[DFT-PBEsol] hexagonal Hf3Zr3CoBi2 (space group P-62m), +0.5% biaxial strain in the (0001) plane: volume = 21 Å³ per atom
[DFT (r2SCAN)] orthorhombic Cu2ZnSiSe4: volume = 21 Å³ per atom
[PET-OMat-S (machine-learned potential)] monoclinic Mg5ZnS2Te4 (space group Cm): volume = 30 Å³ per atom
[DFT-PBEsol] hexagonal Mo3InO9 (space group P6mm), +1.2% uniaxial strain along [0001]: volume = 14 Å³ per atom
[hybrid DFT (HSE06)] AlGa (space group R-3m): volume = 17 Å³ per atom
[rVV10] triclinic C4N5S3 (space group P-1), at 1 GPa: volume = 13 Å³ per atom; vs experiment: C4N5S3 (P-1) at ambient pressure: volume = 14.26 Å³/atom (293 K, diffraction)
[DFT (LDA)] LiBiO2 (space group P4/nmm): volume = 13 Å³ per atom; vs experiment: LiBiO2 (Ibam): volume = 14.51 Å³/atom (diffraction)
[DFT-PBEsol] trigonal GaAl3SbAs3 (space group P3m1): volume = 24 Å³ per atom
[DFT-PBEsol] scheelite-type ScVO4 (space group I41/a), -2.4% uniaxial strain along [110]: volume = 10 Å³ per atom; vs experiment: unstrained ScVO4 (I41/amd): volume = 11.79 Å³/atom (296 K, diffraction)
[DFT-PBE] Sc2Cr4Ge5 (space group Ibam): volume = 15 Å³ per atom
[DFT (LDA)] tetragonal Re2Ir3Zn (space group P4/mmm): volume = 14 Å³ per atom
[HSE12s] tetragonal RuAgCo2Al4 (space group I4/mmm): volume = 13 Å³ per atom